Crystal; Symmetry; System; Functional; Work function [eV]; expt.
Ti5Si2C3 MAX phase(01-12) surface; -; -; r2SCAN meta-GGA; 4.06; -
hexagonal Hf5Si3(0001) surface; P6_3/mcm, hexagonal; -; r2SCAN+rVV10; 3.50; -
trigonal ZrTiTe3(11-20) surface; P-31c, trigonal; -; r2SCAN+rVV10; 4.85; -
hexagonal ZrFe6Sn6(10-11) surface; P6/mmm, hexagonal; -; r2SCAN meta-GGA; 4.39; -
cubic V3Te(100) surface; Pm-3n, cubic; -; r2SCAN meta-GGA; 3.73; -
orthorhombic Ho3Co4Ga4(121) surface; Immm, orthorhombic; -; r2SCAN meta-GGA; 3.91; -
orthorhombic TbPt2CuGa2(100) surface; Cmmm, orthorhombic; -; r2SCAN meta-GGA; 4.30; -
Zr6Co2N; P21/c; (011) surface, no spin; r2SCAN meta-GGA; 3.89; -
MnAm2N3; Immm; (103) surface; r2SCAN meta-GGA; 4.08; -
hexagonal Ta2V3Si(21-30) surface; P6_3/mmc, hexagonal; -; r2SCAN meta-GGA; 3.94; -
Zr3N2; R-3c; (01-12) surface; DFT (PBEsol); 3.00; -
orthorhombic SrAuCd(210) surface; Pnma, orthorhombic; -; r2SCAN meta-GGA; 3.04; -
Hf5Hg3; P4/mmm; (103) surface; r2SCAN meta-GGA; 4.19; -
monoclinic La3Pd4Ga7(20-1) surface; C2/m, monoclinic; -; r2SCAN+rVV10; 3.84; -
Mg2Ni3Si Laves phase(21-31) surface; -; spin-unpolarized; r2SCAN meta-GGA; 3.77; -
orthorhombic Zr3AuS(130) surface; Cmcm, orthorhombic; -; r2SCAN+rVV10; 3.90; -
orthorhombic Lu3GeSe2(103) surface; Immm, orthorhombic; -; r2SCAN+rVV10; 3.11; -
orthorhombic HfTaRe(211) surface; Imma, orthorhombic; -; r2SCAN meta-GGA; 3.94; -
tetragonal ZrIn(110) surface; P4/mmm, tetragonal; -; r2SCAN meta-GGA; 3.93; -
monoclinic Sc2CoGe2(20-1) surface; C2/m, monoclinic; -; r2SCAN meta-GGA; 3.32; -
orthorhombic YAlSi(011) surface; Cmcm, orthorhombic; -; r2SCAN meta-GGA; 3.86; -
orthorhombic Cu5Al3(110) surface; Cmmm, orthorhombic; -; r2SCAN meta-GGA; 4.63; -
MnAl5; R-3c; (11-26) surface; r2SCAN meta-GGA; 4.18; -
Ca2Ga3; Immm; (112) surface; r2SCAN meta-GGA; 3.49; -
cubic scandium (Sc); Fm-3m, cubic; (111) face; r2SCAN meta-GGA; 3.69; Sc (P63/mmc): work function 3.5 eV
Mg2Zn11; Pm-3; (221) surface; r2SCAN meta-GGA; 4.19; -
orthorhombic Y3Ni2Al9(123) surface; Immm, orthorhombic; spin-unpolarized; r2SCAN meta-GGA; 4.09; -
monoclinic ScHf5N6(10-1) surface; C2/m, monoclinic; -; r2SCAN meta-GGA; 1.98; -
monoclinic Nb2Cr2C3(001) surface; C2/m, monoclinic; -; r2SCAN+rVV10; 4.34; -
tetragonal Y5AgTe4(310) surface; I4/m, tetragonal; -; r2SCAN+rVV10; 3.28; -
tetragonal Tm3Mg2Al(103) surface; P4/mmm, tetragonal; -; r2SCAN meta-GGA; 3.73; -
HfNb2B4; Immm; (017) surface; r2SCAN meta-GGA; 4.09; -